Simulation summary

compound  symmetry  case  method  remark  result  expt.
Sr-Au-Ag compound Sr2Au3Ag  No. 8  V_{Ag}^{×}, 24 atoms/cell  r²SCAN  -  mean density of states in a window of roughly ±0.4 eV centred on EF 0.307 states/eV per atom  -
Zr4NbC2N3  No. 160  Sn_{Zr} (site 2 of 4), with 6.25% tin  HSE06  doubtful: the cells may differ in a second way, such as a distortion that only some of them made, so their differences needn't come from the stated change  mean density of states in a window of roughly ±0.4 eV centred on EF 0.187 states/eV per atom  -
Ru2B3  P63/mmc  Ga substituting for B (6-fold site), 1 in 24  r2SCAN+D3(BJ)  -  mean density of states in a window of roughly ±0.4 eV centred on EF 0.222 states/eV per atom  -
Sc2ZrO  Cmmm  -  r²SCAN  -  mean density of states in a window of roughly ±0.4 eV centred on EF 0.845 states/eV per atom  -
Ca3Pd2  P4/mbm  neutral N interstitial, 30-atom cell  MS0  -  mean density of states in a window of roughly ±0.4 eV centred on EF 0.381 states/eV per atom  -
Heusler MnCo2Ge  -  -  rVV10  -  mean density of states in a window of roughly ±0.4 eV centred on EF 0.387 states/eV per atom; near-EF spin polarization 66.99 %; max. atomic spin moment ms 2.948 μ_B  ordered moment = 3.25 μB (for Mn, XMCD)
Ca-In-Sn compound Ca2In8Sn  No. 65  Ga_{In} (site 3 of 3), substituted fraction x = 1/24  PBEsol  -  mean density of states in a window of roughly ±0.4 eV centred on EF 0.487 states/eV per atom  -
Mn-Co-Al compound MnCo2Al  No. 225  -  LDA  -  mean density of states in a window of roughly ±0.4 eV centred on EF 0.727 states/eV per atom; near-EF spin polarization 74.91 %; max. atomic spin moment ms 2.459 μ_B  -
lanthanum zinc carbide (LaZnC)  No. 12  -  optB88-vdW  -  mean density of states in a window of roughly ±0.4 eV centred on EF 0.699 states/eV per atom  -
Nb5Ge2Sb  No. 140  H_{i}^{×}, 32 atoms/cell  rev-vdW-DF2  -  mean density of states in a window of roughly ±0.4 eV centred on EF 0.589 states/eV per atom  -
D019 Ni3In  -  Ru_{In}, substituted fraction x = 1/6  HSE06  doubtful: the cells may be in different spin or electronic states, so their differences needn't come from the stated change  mean density of states in a window of roughly ±0.4 eV centred on EF 0.273 states/eV per atom; near-EF spin polarization -14.90 %; net spin magnetization integrated over the cell 15.59 μ_B; max. atomic spin moment ms 1.935 μ_B  -
magnesium ruthenium arsenide (MgRuAs)  No. 62  Mg_{Ru}^{×}, 24 atoms/cell  PBEsol  -  mean density of states in a window of roughly ±0.4 eV centred on EF 0.416 states/eV per atom  -